First-principles data

With r2SCAN meta-GGA, we obtain for hexagonal Mn3Ni3As2P [P-62m] an enthalpy of formation of -0.48 eV/atom.

With r2SCAN meta-GGA, we obtain for NiSbSe [Pmn21] a cell volume per atom of 19.6 Å³ per atom. As measured, NiSbSe (P213) has a volume of 18.79 Å³/atom (diffraction).

With r2SCAN meta-GGA, we obtain for KIr(PO4)2 [C2/m] an electron effective mass along a of 1.8 m₀ and a me* along b of 4.3 m₀.

Calculations on orthorhombic intermetallic Sc5CoGa2 [Pbam] with r2SCAN meta-GGA yield a highest spin moment in any atom-centred sphere of 1.34 μB, a mean spin splitting ⟨ΔEs⟩ of the filled bands (topmost 1 eV) of 0.037 eV, a mean spin-splitting energy over the first 1 eV of the unoccupied bands of 0.028 eV, a largest transport spin polarization of 27 % and a total energy of the lowest non-AM ordering minus that of the lowest AM ordering of 1.1 meV per magnetic atom.

With r2SCAN meta-GGA, we obtain for monoclinic PbSeO3 (lead(II) selenite) [P21/c] an E above hull of 0.0 meV/atom, an energy of cohesion of 3.89 eV/atom, a ρ of 6.91 g cm⁻³ and a ΔEf with SOC of -1.046 eV/atom. Experiment gives PbSeO3 (P21/m) a formation enthalpy of -532.08 kJ/mol (single crystal, 298 K, solution calorimetry). Experiment gives PbSeO3 (monoclinic, P21/m) a density of 7.08 g/cm³ (X-ray density).

Calculations on cubic intermetallic DyMg3 [Fm-3m] with r2SCAN meta-GGA yield a bulk modulus of 43 GPa.

Calculations on hexagonal intermetallic Y3Rh2PtSn3 [P-62m] with r2SCAN meta-GGA yield an absorptive part of the interband relative permittivity at 0.5 eV of 33, an absorptive part of the interband relative permittivity at 0.75 eV of 8.3, an absorptive part of the interband relative permittivity at 1 eV of 9.5, an absorptive part of the interband relative permittivity at 1.25 eV of 18, an absorptive part of the interband relative permittivity at 1.5 eV of 30 and an absorptive part of the interband relative permittivity at 2 eV of 18.

With r2SCAN meta-GGA, we obtain for tetragonal Zn2SnS4 (zinc tin sulfide) [I-42m] a cell volume per atom of 22.5 Å³ per atom.